Computed values

rutile-type IrO₂ by GGA-PBE -> density 11.42 g/cm³, mean distance to the nearest neighbour 1.975 Å, lattice constant a 4.529 Å, lattice constant c 3.180 Å, mean distance from the Ir site to its 6 nearest neighbours 1.997 Å; vs experiment: density = 11.66 g/cm³ (tetragonal), a = 4.49, c = 3.14 Å (rutile)
cubic FeRu (Fd3̄m) by GGA-PBEsol (remark: not the ground state) -> density 10.69 g/cm³, mean distance to the nearest neighbour 2.583 Å, lattice constant a 7.306 Å
CdSnCu2O4 (Imm2) by GGA-PBEsol (remark: not the ground state) -> density 5.699 g/cm³, mean distance to the nearest neighbour 1.987 Å, lattice constant a 5.455 Å, lattice constant b 5.508 Å, lattice constant c 8.188 Å, mean distance from the Cu site to its 4 nearest neighbours 1.932 Å
rhombohedral Mg₂HfGeO₆ (R3) by GGA-PBE -> density 6.020 g/cm³, mean distance to the nearest neighbour 1.981 Å, lattice constant a 5.196 Å, lattice constant c 14.01 Å, mean distance from the Hf site to its 6 nearest neighbours 2.108 Å
Li9Sn4 (P63/mmc) by GGA-PBE -> density 3.571 g/cm³, mean distance to the nearest neighbour 2.811 Å, lattice constant a 4.745 Å, lattice constant c 25.63 Å, mean distance from the Sn site to its first shell of neighbours 3.040 Å
tetragonal Na₃AsS₄ (P4̄2₁c) by GGA-PBE -> density 2.485 g/cm³, mean distance to the nearest neighbour 2.466 Å, lattice constant a 7.101 Å, lattice constant c 7.213 Å, mean distance from the S site to its first shell of neighbours 2.204 Å; vs experiment: a = 7.041, c = 7.142 Å (298 K, powder XRD)
brucite-type H₂FeO₂ by rev-vdW-DF2 -> density 3.720 g/cm³, mean distance to the nearest neighbour 1.209 Å, lattice constant a 3.167 Å, lattice constant c 4.619 Å, mean distance from the Fe site to its 6 nearest neighbours 2.130 Å; vs experiment: density = 3.4 g/cm³ (hexagonal, 298 K), a = 3.24 Å (brucite type)
hexagonal InN (P6̄m2), atoms initially in the WC-type arrangement by PBE+D3(BJ) -> density 8.084 g/cm³, mean distance to the nearest neighbour 2.371 Å, lattice constant a 3.230 Å, lattice constant c 2.929 Å, shortest distance from In to another atom 2.371 Å; vs experiment: InN (hexagonal, P63mc): density = 6.88 g/cm³ (298 K)
tetragonal PbHfO₂S (P4/mmm) by GGA-PBE -> density 8.453 g/cm³, mean distance to the nearest neighbour 2.340 Å, lattice constant a 4.127 Å, lattice constant c 5.188 Å, mean distance from the Hf site to its 2 nearest neighbours 2.063 Å
tetragonal WO₂Cl (P4/mmm) by DFT-LDA -> density 6.237 g/cm³, mean distance to the nearest neighbour 2.001 Å
rhombohedral Al₃Ga₂PAs₄ (R3m) by GGA-PBEsol -> density 4.101 g/cm³, mean distance to the nearest neighbour 2.427 Å, lattice constant a 3.982 Å, lattice constant c 48.74 Å, mean distance from the Al site to its 4 nearest neighbours 2.434 Å
tetragonal LaAgOS (I4̄m2) by GGA-PBE -> density 5.947 g/cm³, mean distance to the nearest neighbour 2.574 Å, lattice constant a 5.468 Å, lattice constant c 11.01 Å, mean distance from the La site to its first shell of neighbours 2.684 Å; vs experiment: LaAgOS (P4/nmm): density = 6.3 g/cm³ (directly measured, not from X-ray cell, measured density)
rhombohedral TaSi₆C₅Ge₂ (R3m) by rev-vdW-DF2 -> density 4.864 g/cm³, mean distance to the nearest neighbour 2.054 Å, lattice constant a 3.125 Å, lattice constant c 67.19 Å, mean distance from the Ta site to its 4 nearest neighbours 2.080 Å
monoclinic V₂O₅ (Cm) by r2SCAN meta-GGA -> density 3.572 g/cm³, mean distance to the nearest neighbour 1.729 Å, lattice constant a 12.26 Å, lattice constant b 6.958 Å, lattice constant c 6.572 Å, β of the conventional cell 115.2 °; vs experiment: V2O5 (Pmmn): density = 3.35 g/cm³ (298 K)
InAuSb2 (C2/m) by GGA-PBE -> density 9.046 g/cm³, mean distance to the nearest neighbour 2.862 Å, lattice constant a 6.683 Å, lattice constant b 5.367 Å, lattice constant c 6.451 Å, β of the conventional cell 118.2 °
monoclinic Mg₅Cd₂O₇ (C2/m) by GGA-PBEsol -> density 5.161 g/cm³, mean distance to the nearest neighbour 2.095 Å, lattice constant a 9.830 Å, lattice constant b 4.395 Å, lattice constant c 6.898 Å, β of the conventional cell 98.22 °
monoclinic C₇Si₅ (C2) by GGA-PBEsol -> density 3.208 g/cm³, mean distance to the nearest neighbour 1.743 Å, lattice constant a 9.501 Å, lattice constant b 4.282 Å, lattice constant c 6.017 Å, β of the conventional cell 108.3 °
La2Ge (P63/mmc) by GGA-PBE -> density 6.804 g/cm³, mean distance to the nearest neighbour 3.208 Å, lattice constant a 5.383 Å, lattice constant c 6.817 Å, mean distance from the Ge site to its 11 nearest neighbours 3.401 Å
CrReS4 (P2/m) by GGA-PBEsol -> density 6.950 g/cm³, mean distance to the nearest neighbour 2.261 Å, lattice constant a 4.961 Å, lattice constant b 3.088 Å, lattice constant c 5.716 Å, β of the conventional cell 90.19 °
orthorhombic Au₃AgSn₄ (Pmma) by GGA-PBEsol -> density 10.82 g/cm³, mean distance to the nearest neighbour 2.812 Å, lattice constant a 5.531 Å, lattice constant b 4.290 Å, lattice constant c 15.18 Å, mean distance from the Ag site to its 8 nearest neighbours 2.840 Å
Ir3Pt (Pm-3m) by GGA-PBEsol -> density 22.43 g/cm³, mean distance to the nearest neighbour 2.723 Å, lattice constant a 3.851 Å, mean distance from the Ir site to its 12 nearest neighbours 2.723 Å
cubic Mn₃Ge (Pm3̄m) by GGA-PBE -> density 8.101 g/cm³, mean distance to the nearest neighbour 2.582 Å, lattice constant a 3.651 Å, shortest distance from Mn to another atom 2.582 Å; vs experiment: a = 3.802 Å (powder, X-ray Rietveld refinement)
CaC₂-III (C2/m) by GGA-PBEsol -> density 2.260 g/cm³, mean distance to the nearest neighbour 1.686 Å, lattice constant a 7.077 Å, lattice constant b 3.782 Å, lattice constant c 7.357 Å, β of the conventional cell 106.9 °; vs experiment: density = 2.17 g/cm³ (III, X-ray density), a = 7.226, b = 3.853, c = 7.376 Å (X-ray powder diffraction refinement, on the paper's own axes)
LaAgO3 (Pm-3m) by r2SCAN meta-GGA -> density 7.313 g/cm³, mean distance to the nearest neighbour 2.198 Å, lattice constant a 4.060 Å, shortest distance from Ag to another atom 2.030 Å
cubic PtSi (Fm3̄m) by GGA-PBE -> density 11.49 g/cm³, mean distance to the nearest neighbour 2.526 Å, lattice constant a 5.053 Å, shortest distance from Pt to another atom 2.526 Å; vs experiment: PtSi (MnP type, Pnma): density = 12.394 g/cm³ (X-ray density)
rhombohedral PbCdSSe (R3m) by GGA-PBEsol -> density 7.529 g/cm³, mean distance to the nearest neighbour 2.809 Å, lattice constant a 4.067 Å, lattice constant c 19.89 Å, mean distance from the Cd site to its 3 nearest neighbours 2.722 Å
TiSi (Cmmm), started as Amm2 by GGA-PBEsol -> density 4.473 g/cm³, mean distance to the nearest neighbour 2.621 Å, lattice constant a 3.621 Å, lattice constant b 4.108 Å, lattice constant c 3.791 Å, shortest distance from Ti to another atom 2.621 Å; vs experiment: TiSi (orthorhombic, Pnma): density = 4.34 g/cm³ (printed as specific gravity)
rhombohedral HfZr₃Se₈ (R3̄m) by GGA-PBEsol -> density 7.087 g/cm³, mean distance to the nearest neighbour 2.666 Å, lattice constant a 4.952 Å, lattice constant c 35.87 Å, mean distance from the Se site to its 4 nearest neighbours 2.825 Å
tetragonal Sr₂TiTaO₆ (P4/mmm) by GGA-PBE -> density 6.428 g/cm³, mean distance to the nearest neighbour 2.148 Å, lattice constant a 4.010 Å, lattice constant c 8.033 Å, mean distance from the Ta site to its 6 nearest neighbours 2.004 Å
hexagonal LiInC₁₂ (P6/mmm) by GGA-PBE (remark: doubtful) -> density 2.271 g/cm³, mean distance to the nearest neighbour 1.702 Å, lattice constant c 12.19 Å, mean distance from the In site to its 18 nearest neighbours 4.385 Å
monoclinic ScAlN₂ (C2/m) by r2SCAN meta-GGA -> density 4.193 g/cm³, mean distance to the nearest neighbour 2.042 Å, lattice constant a 10.08 Å, lattice constant b 3.059 Å, lattice constant c 8.482 Å, β of the conventional cell 114.7 °
trigonal Ge₂Ga₂Se₅ (P3̄m1) by rev-vdW-DF2 -> density 5.643 g/cm³, mean distance to the nearest neighbour 2.654 Å, lattice constant a 3.835 Å, lattice constant c 15.70 Å, mean distance from the Se site to its first shell of neighbours 2.729 Å